DFT results

- ordered Ga0.25Al0.75N (space group Cm, monoclinic): PET-OMAD-S (machine-learned potential) (remark: without LO-TO splitting) top zone-centre optical mode 705 cm^-1
- ordered Rb0.5K0.5MgSb (space group P4mm, tetragonal): MACE-MPA-0 (machine-learned potential) (remark: without LO-TO splitting) top zone-centre optical mode 227 cm^-1
- Hf3Cu2 (space group I4/mmm), at 4 GPa: HSE06 (remark: without LO-TO splitting) top zone-centre optical mode 189 cm^-1
- ordered Cd0.8Hg0.2S0.6Se0.4 (space group Imm2, orthorhombic): r²SCAN (remark: without LO-TO splitting) top zone-centre optical mode 282 cm^-1
- Co2Al3 intermetallic (space group P-3m1, trigonal): HSE06 (remark: without LO-TO splitting) top zone-centre optical mode 384 cm^-1
- scandium sulfide Sc2S3 (space group R-3, rhombohedral): GGA-PBEsol (remark: without LO-TO splitting) top zone-centre optical mode 349 cm^-1
- cesium gold bromide Cs3AuBr2 (space group I4/mmm, tetragonal), on the lattice of Cs3AuI2: PET-MAD-S 1.6+D3(BJ) (machine-learned potential) (remark: without LO-TO splitting) top zone-centre optical mode 68 cm^-1
- hafnium nickel phosphide HfNiP (space group P-6m2, hexagonal), -1.2% biaxial strain in the (0001) plane: HSE06 (remark: without LO-TO splitting) top zone-centre optical mode 466 cm^-1
- CdPbF6 (space group R-3): r²SCAN (remark: without LO-TO splitting) top zone-centre optical mode 541 cm^-1
- YSc3Al4Pb4 intermetallic (space group Cm, monoclinic): r²SCAN (remark: without LO-TO splitting) top zone-centre optical mode 273 cm^-1
- CdHg2SnTe4 (space group I-4): r²SCAN (remark: without LO-TO splitting) top zone-centre optical mode 132 cm^-1
- antiperovskite Sc3TlC: LDA (remark: without LO-TO splitting) top zone-centre optical mode 466 cm^-1
- bismuth telluride BiTe (space group Fm-3m, cubic): HSE06 (remark: without LO-TO splitting) top zone-centre optical mode 93 cm^-1 [expt.: BiTe (P-3m1): highest zone-centre phonon 128 cm⁻¹ (film, Raman at room temperature)]
- La2ZnAl3 (space group R-3m), on the lattice of Sc2ZnAl3: PET-MAD-S 1.6 (machine-learned potential) (remark: without LO-TO splitting) top zone-centre optical mode 437 cm^-1
- Sc2CF2 (space group P-3m1, trigonal): rVV10 (remark: without LO-TO splitting) top zone-centre optical mode 634 cm^-1
- Ca2PtAuP2 (space group P-6m2), +1.5% biaxial strain in the (001) plane: r²SCAN (remark: without LO-TO splitting) top zone-centre optical mode 305 cm^-1